Calculated properties

| compound | space group | case | method | remark | average volume per atom [A^3/atom] | lab value |
|---|---|---|---|---|---|---|
| SnSi2Ge3 | Imm2 | -1% uniaxial strain along [010] | GFN1-xTB (tight binding) | - | 24 | - |
| CeTe | Fm-3m | - | CHGNet 0.3.0 (machine-learned potential) | - | 32 | volume = 31.95 Å³/atom (diffraction) |
| rhombohedral Co4Al3Si | R3 | (0001) plane strained biaxially by +1.6% | GGA-PBE | - | 12 | - |
| rhombohedral lithium metathioborate | R3m | at 4 GPa | SevenNet-l3i5 (machine-learned potential) | - | 14 | - |
| InGa3AlP5 | R3m | +2.25% biaxial strain in the (0001) plane | GFN1-xTB (tight binding) | - | 24 | - |
| orthorhombic Hf2TaGeO8 | Pmm2 | at 6 GPa | MACE-MPA-0 (machine-learned potential) | - | 11 | - |
| RuNiAl2 | P4/mmm | - | DFT-LDA | - | 12 | - |
| orthorhombic ThVB4 | Cmmm | - | r²SCAN | - | 11 | - |
| delafossite copper scandium oxide | R-3m | - | GGA-PBEsol | - | 13 | volume = 12.75 Å³/atom (diffraction) |
| orthorhombic ZnCdSeTe | Pmm2 | +1% axial strain in the [010] direction | GGA-PBEsol | - | 28 | - |
| 6H-zinc sulfide | P63mc | - | GGA-PBE | - | 20 | ZnS (10-layer polytype, P63mc): volume = 19.76 Å³/atom (diffraction) |
| rhombohedral Ge3Hf3N8 | R3 | - | GGA-PBE | - | 14 | - |
| hexagonal ZrSiC2 | P63mc | - | PET-OMAD-S (machine-learned potential) | - | 13 | - |
| B2 TiZn | - | - | r²SCAN | - | 15 | - |
| tetragonal In2AlSb3 | I-4m2 | (001) plane strained biaxially by +0.5% | r²SCAN | - | 33 | - |
| orthorhombic Cu3CoNi2P3 | Amm2 | - | vdW-DF-C09 | - | 12 | - |
| cubic tetracobalt nitride | Pm-3m | - | GGA-PBE | - | 10 | - |
| tetragonal TiNbO4 | P-4m2 | - | GGA-PBEsol | - | 10 | - |
| monoclinic CoPt3GeSi3 | Pm | -0.75% axial strain in the [100] direction | GGA-PBE | - | 15 | - |
| wurtzite GaSb | P63mc | - | GGA-PBE | - | 30 | - |
| trigonal Ca2AsCl | P3m1 | (0001) plane strained biaxially by -1.5% | PBE+D3 | - | 29 | - |
| arsenolite (As2O3) | Fd-3m | - | PET-OMAD-S+D3(BJ) (machine-learned potential) | - | 15 | volume = 16.98 Å³/atom (diffraction) |
| WMoGeSi3 | Cm | +3% biaxial strain in the (001) plane | GGA-PBE | - | 15 | - |
| tetragonal NaMgAs | P4/nmm | - | GGA-PBEsol | - | 23 | volume = 23.26 Å³/atom (diffraction) |
| hexagonal Zr3C2 | P63/mmc | at 8 GPa | DFT-LDA | - | 14 | - |
| cubic Na6AsPO8 | P23 | at 2.5 GPa | GGA-PBE | - | 14 | - |
| InAlTe3 | P63/mmc | at 4 GPa | PBE+D3(BJ) | - | 29 | - |
| orthorhombic NaLi2F3 | Immm | - | GGA-PBE | - | 10 | - |
| Co2PF | R3m | - | DFT-LDA | doubtful | 11 | - |
| pyrite-type PdS2 | Pa-3 | - | GGA-PBEsol | - | 17 | PdS2 (Pbca): volume = 18.99 Å³/atom (diffraction) |
| orthorhombic Ba2HfTiO6 | Pmm2 | at 3 GPa | PET-OMAD-S (machine-learned potential) | - | 13 | - |
| CdZn2Sb2 | P-42m | - | GGA-PBEsol | - | 26 | - |